DFT results

2H-S2Sn (P-3m1, #164), two-dimensional (2D) nanosheet, number of layers: 4; PBE+D3(BJ); cleavage energy E_cl: 0.33 J/m^2
ordered Al0.25Ga0.75P (P-43m, #215); GW (G0W0 from PBE); theoretical band-gap energy: 2.06 eV
cotunnite-type CaH2 (Pnma, #62), (010) face, slab thickness = 7.1 Å; PBE; theoretical minimum direct energy gap: 3.315 eV
NTiW (P3m1, #156), (11-20) face, slab thickness = 6.0 Å; PBE; DOS within ~0.2 eV of E_F: 0.682 states/eV per atom
ZrO2 (P42/nmc), (100) surface, 5.4 Å film; PBE; ionization potential: 4.68 eV
GeSeSn2Te2 (P3m1, #156); PET-OMat-S (machine-learned potential); G_Hill: 16.08 GPa; E_VRH: 40.67 GPa; stiffness matrix element C11: 62.40 GPa; stiffness matrix element C12: 18.68 GPa; stiffness matrix element C13: 19.89 GPa; stiffness matrix element C33: 31.37 GPa
Ga6Se5Te, two-dimensional (2D) nanosheet; HSE06+D3(BJ); theoretical band-gap energy: 2.54 eV
Hf2NbO8Ti (C2/m, #12), neutral O-site vacancy (VO) (next to 1 Hf, 1 Nb and 1 Ti), cell size N_atoms = 36; LDA; mean outward NN displacement Δr around the defect: -0.110 Å; maximum host-atom displacement: 0.196 Å
ordered Sn0.25Ge0.375Si0.375 (P1, #1); r2SCAN; DOS within ~0.4 eV of E_F: 0.039 states/eV per atom
Fe2P-type GePt2, (10-10) face, slab thickness = 17.6 Å; PBE; workfunction: 4.96 eV
CGe3 (P63mc, #186), (10-10) face, slab thickness = 6.2 Å; r2SCAN+rVV10; theoretical band-gap energy: 0.00 eV
CuAu-ordered In0.5Ga0.5Sb, neutral F interstitial (F_i), 32-atom cell, chemical potentials of the pure elements; SevenNet-0 (machine-learned potential); formation energy: -1.81 eV
O2Ti (Fd-3m, #227), Ge substitutional on Ti (GeTi), on 1 of 8 sublattice sites; r2SCAN; theoretical max. energy gap near E_F: 3.897 eV; theoretical HOMO-LUMO energy gap ΔE_HL: 3.897 eV; vs measured: undoped O2Ti (anatase, I41/amd): band gap 3.3 eV (powder, UV-vis diffuse reflectance)
AuSn (Cmcm, #63), neutral Sn-site vacancy (VSn), (11-20)-oriented, in-plane biaxial strain of -1.5%, supercell size 32 atoms; PBEsol; mean outward NN displacement Δr around the defect: 0.030 Å; maximum host-atom displacement: 0.155 Å
ordered MgCl0.5Br1.5 (P2/m, #10), two-dimensional (2D) nanosheet, layer count 1; HSE06@PBE; ionization potential: 8.12 eV
ordered In0.8Al0.2P (R3m, #160), (11-20) face, slab thickness = 4.1 Å; PBEsol; conduction band minimum below the vacuum level: 3.71 eV
GeSb2Se4, two-dimensional (2D) nanosheet; LDA (remark: doubtful); workfunction: 5.09 eV
24H-CdI2, two-dimensional (2D) nanosheet, number of layers: 4; optB88-vdW; conduction band minimum below the vacuum level: 4.00 eV
GaSb; rSCAN (remark: doubtful: it includes the strain energy of another functional's geometry); E_form: -0.24 eV atom⁻¹; vs measured: formation enthalpy -41.7 kJ/mol (ZnS type, 298 K)
Mn3Pt (P63/mmc, #194), (0001) face, slab thickness = 5.9 Å; LDA (remark: doubtful); mean nearest-neighbour distance: 2.323 Å; film thickness measured between the outermost atomic centers: 3.900 Å; smallest interatomic separation: 2.213 Å
ordered Hf0.5Ti0.5O2 (I-4m2, #119), -1.6% biaxial strain in the (001) plane; PBEsol; unit-cell parameter a: 3.823 Å; unit cell dimension c: 10.23 Å
Sr4HfZrTi2O12 (Pmm2); PBEsol (remark: doubtful); m_h* (harmonic average over directions): 1.407 m₀
CrMoSi2 (P21, #4); PET-OMat-S (machine-learned potential); E_form: -0.29 eV atom⁻¹
ordered SnS1.5Se0.5 (Cm, #8), two-dimensional (2D) nanosheet, number of layers: 2; r2SCAN+D3(BJ)-ATM (remark: doubtful); ionization potential: 6.46 eV